First-principles data

| crystal | symmetry | system | measured | functional | remark | volume per atom [Å^3/atom] |
|---|---|---|---|---|---|---|
| ScIn3O6 | R3, rhombohedral | -0.75% biaxial strain in the (0001) plane | - | MACE-MPA-0+D3(BJ) (machine-learned potential) | - | 13 |
| ordered W0.5Mo0.5Al5 | P312, trigonal | - | - | GGA-PBEsol | - | 15 |
| Ga2Sr | P6/mmm, hexagonal | -1.5% uniaxial strain along [1-100] | - | SCAN | - | 25 |
| MgSiP2 | Pna2_1, orthorhombic | - | MgSiP2 (I-42d): volume 20.65 Å³/atom (diffraction) | DFT-LDA | - | 20 |
| V6Na3N11 | P4bm, tetragonal | -1% uniaxial strain along [100] | - | r2SCAN meta-GGA | - | 14 |
| Ag3Ir3Mo2W4 | Pm, monoclinic | -1% biaxial strain in the (001) plane | - | r2SCAN meta-GGA | - | 15 |
| rock-salt CdTe | Fm-3m | - | CdTe (F-43m): volume 34.01 Å³/atom (diffraction) | rVV10 | - | 29 |
| Ti7IrSi8 | Pm | +1% biaxial strain in the (001) plane | - | MACE-MPA-0 (machine-learned potential) | - | 15 |
| ordered CuCl0.5Br0.5 | P3m1, trigonal | - | - | optB88-vdW | - | 22 |
| Pt5Co2Mn3 | P2/m, monoclinic | - | - | SevenNet-l3i5 (machine-learned potential) | - | 14 |
| Ti4Hf3N7 | C2/m, monoclinic | - | - | PET-OMAD-S (machine-learned potential) | - | 10 |
| In2GaAlSb4 | I-4 | - | - | PET-OMat-S (machine-learned potential) | - | 33 |
| SnAl2BaO6 | R32, rhombohedral | - | - | MACE-MPA-0+D3(BJ) (machine-learned potential) | - | 11 |
| CsCl-type GaIr | - | - | volume 13.55 Å³/atom (diffraction) | RPBE | - | 15 |
| CuTa | C2/m, monoclinic | -1% uniaxial strain along [100] | - | ADP (force field) | doubtful: it relaxed to a cell whose proportions differ from the given one's by over 8% | 16 |
| CuGaCsAs2 | P-4m2, tetragonal | - | - | PET-OMAD-S (machine-learned potential) | - | 27 |